DFT results

indium bismuthide (space group No. 129), (100) surface plane, 7.3 Å film / PBE (remark: doubtful) / density of states within about 0.2 eV of the Fermi energy: 0.510 states/eV per atom
NiCuAl$_2$ (space group No. 123), (110) surface plane, 4.1 Å film / PBEsol / surface energy γ: 1.53 J/m^2
M'-YTaO4 (space group P2/c), (010) surface, 5.5 Å film / PBE / electron affinity: 2.96 eV
In2GaSb3 (space group Cc) / WC (remark: doubtful: it includes the strain energy of another functional's geometry) / enthalpy of formation: -0.07 eV atom⁻¹
TiAu$_4$ (space group No. 87) / LDA (remark: doubtful) / density of states within about 0.4 eV of the Fermi energy: 0.484 states/eV per atom
scandium phosphate (space group No. 82), (100) surface plane, 8.6 Å film / PBE0 / ionization potential (IP): 8.29 eV
bcc Fe (space group Im-3m), (110) surface, 13.8 Å film / PBEsol / E$_{vac}$ − E$_F$: 4.97 eV [lab value: work function = 5.12 eV ((110) face)]
Hf$_3$P$_2$ (space group No. 62), (010) surface plane, 5.3 Å film / PBEsol / nearest-neighbor distance averaged over all atoms: 2.570 Å / film thickness (nucleus to nucleus): 3.890 Å / closest atom–atom distance: 2.550 Å
MgCdTe2 (space group P3m1), neutral Mg-on-Cd antisite, 36-atom cell / HSE06@PBE / theoretical largest gap near E$_F$: 2.400 eV / theoretical electronic gap between occupied and empty levels: 2.400 eV
InGa$_3$Se$_3$S (space group No. 156), substitutional phosphorus impurity at the selenium site (site 1 of 3), 1 in 12 / vdW-DF-cx (remark: doubtful: the moment doesn't fit the electron count, so bands are partly filled on this k-mesh) / cell spin magnetic moment: 0.555 μ_B / maximum local spin moment: 0.120 μ_B
Hg$_4$S$_2$TeSe (space group No. 6) / PBEsol / bulk elastic modulus: 51 GPa
zinc-blende gallium nitride / PBEsol / unit-cell edge length a: 4.497 Å [lab value: a = 4.51 Å (cubic)]
SbAs7 (space group Pm), neutral Sb-on-As antisite (site 5 of 7), 64-atom cell / PBE+D3(BJ) (remark: doubtful) / density of states within about 0.4 eV of the Fermi energy: 0.141 states/eV per atom
zinc metasilicate (space group No. 155), substitutional antimony impurity at the silicon site, 1 in 8 / PBE+D3(BJ) / cell spin magnetic moment: 0.985 μ_B / maximum local spin moment: 0.479 μ_B
Nb2AsP (space group Imm2) / r2SCAN+SOC / density of states within about 0.4 eV of the Fermi energy: 0.246 states/eV per atom
TaVMoWO$_{11}$ (space group No. 160) / LDA / enthalpy of formation: -2.54 eV atom⁻¹